formula  space group  case  method  cell volume per atom [Å³ per atom]  experiment
Ca3FeNb2O9  P-3m1  -  PBEsol  12.2  -
Ga4BP5  R3m  -  GFN1-xTB (tight binding)  20.5  -
LiCa2AgCl6  R3  -  PET-OMat-S (machine-learned potential)  25.2  -
Y2OsPt3Si4  P-4m2  (001) plane strained biaxially by +2.4%  HSE06  17.2  -
C10H9N3  P-1  at 0.5 GPa  rVV10  9.4  C10H9N3 (P-1) at ambient pressure: volume = 10.40 Å³/atom (200 K, diffraction)
Li3CuCl4  R3m  -  PBEsol  19.6  -
alpha-tellurium(IV) oxide  -  -  LDA  13.7  volume = 14.70 Å³/atom (diffraction)
In5N2As2Sb  R3m  +1% uniaxial strain along [0001]  PBEsol  23.8  -
MgCd4S4Te  I-4m2  -  r2SCAN  26.6  -
VPd6In  P4/mmm  at 10 GPa  rVV10  15.0  -
HfNi6Ge6  P6/mmm  -  r2SCAN  13.2  -
Rb2K2ZnP2  R-3m  +3.6% uniaxial deformation along [1-100]  PET-OMat-S (machine-learned potential)  37.9  -